* InLaSnY (space group F-43m), on the lattice of CaLaInSn: HSE06 (remark: without LO-TO splitting) top optical phonon 109 cm-1
* kesterite Cu2Se4SnZn, -0.5% biaxial strain in the (100) plane: PET-OMat-S (machine-learned potential) (remark: without LO-TO splitting) top optical phonon 211 cm-1; vs experiment: unstrained Cu2Se4SnZn (I-4): highest zone-centre phonon = 236 cm⁻¹ (powder, Raman)
* Ag2Cu5 (space group I4/mmm): PBEsol (remark: without LO-TO splitting) top optical phonon 247 cm-1
* orthorhombic Cu2GeSe3: PBEsol (remark: without LO-TO splitting) top optical phonon 265 cm-1
* O6Ti2Zr (space group Cm): r2SCAN+D3(BJ) (remark: without LO-TO splitting) top optical phonon 813 cm-1
* zinc-blende MgTe, +0.8% biaxial strain in the (001) plane: r2SCAN (remark: without LO-TO splitting) top optical phonon 238 cm-1; vs experiment: unstrained MgTe (phase not stated): zone-centre TO phonon = 235 cm⁻¹ (300 K, Raman spectroscopy)
* AuGeIn (space group F-43m): optB88-vdW (remark: without LO-TO splitting) top optical phonon 122 cm-1
* Ga3NP2 (space group Pmm2): PBEsol (remark: without LO-TO splitting) top optical phonon 581 cm-1
* Mg2Pb3S5 (space group R-3m), -1% uniaxial strain along [1-100]: MACE-MPA-0 (machine-learned potential) (remark: without LO-TO splitting) top optical phonon 330 cm-1
* Pt3Si3Ti2Zr (space group P3m1), -2% biaxial strain in the (0001) plane: r2SCAN (remark: without LO-TO splitting) top optical phonon 333 cm-1
* Ba2CaEuMg2 (space group I4/mmm): r2SCAN (remark: not the ground state; without LO-TO splitting) top optical phonon 160 cm-1
* Cu2HgSnS4 (space group I-42m), +1% uniaxial strain along [110]: PBEsol (remark: without LO-TO splitting) top optical phonon 336 cm-1
* L12 InPt3 (space group Pm-3m): PBEsol (remark: without LO-TO splitting) top optical phonon 187 cm-1
* GdO4V (space group P4/nbm): HISS (remark: without LO-TO splitting) top optical phonon 883 cm-1; vs experiment: GdO4V (I41/a): highest zone-centre phonon = 830 cm⁻¹ (Raman)
* Ag2PdY3 (space group P4/mmm), at 1.5 GPa: PBEsol (remark: without LO-TO splitting) top optical phonon 169 cm-1
* ordered Mg0.25Cd0.75S (space group P3m1): r2SCAN (remark: without LO-TO splitting) top optical phonon 362 cm-1